Simulation summary

When intermetallic Hf2ZrAl (P4/mmm) is calculated with DFT-r2SCAN, the volume is 20.4 Å³/atom. We ran DFT-r2SCAN on intermetallic VMo (Pm-3m) and found that its volume is 14.3 Å³/atom. When rubidium sodium strontium chloride (RbNaSrCl4) (P2_1/m) is calculated with r²SCAN+rVV10, the volume is 30.5 Å³/atom. When Cs3Pr2TmS6 (C2/m) is calculated with r²SCAN+rVV10, the volume is 30.2 Å³/atom. We ran r²SCAN+rVV10 on Cs2PoBr4Cl2 (I4/mmm) and found that its volume is 35.0 Å³/atom. When copper nickel tin selenide (Cu2NiSnSe4) (P1) is calculated with DFT-r2SCAN, the volume is 22.3 Å³/atom. We ran DFT-r2SCAN on intermetallic CoNi2Ga4 (I4/mmm) and found that its volume is 13.2 Å³/atom. We ran DFT-r2SCAN on barium plutonium oxide (Ba5Pu3O12) (P-62m) and found that its volume is 17.9 Å³/atom. We ran DFT-r2SCAN on intermetallic Mg5Zn4 (C2/m) and found that its volume is 19.1 Å³/atom. When Zr2TiC3 (P-3m1) is calculated with DFT-r2SCAN, the volume is 12.1 Å³/atom. We ran DFT-r2SCAN on C15 NpNi2 and found that its volume is 14.9 Å³/atom. Measurements on it find a volume of 14.90 Å³/atom (diffraction). When LiEr2(SO4)2F3 (Pbcn) is calculated with DFT-r2SCAN, the volume is 11.7 Å³/atom. When SrGeO2S (Cmcm) is calculated with DFT-r2SCAN, the volume is 17.9 Å³/atom. We ran DFT-r2SCAN on Ba5Ag2Au (C2/c) and found that its volume is 44.0 Å³/atom. When lead mercury tin bromide (Pb2HgSnBr8) (P2/m) is calculated with r²SCAN+rVV10, the volume is 34.0 Å³/atom. When FeRh2 (Cmmm) is calculated with DFT-r2SCAN, the volume is 13.4 Å³/atom.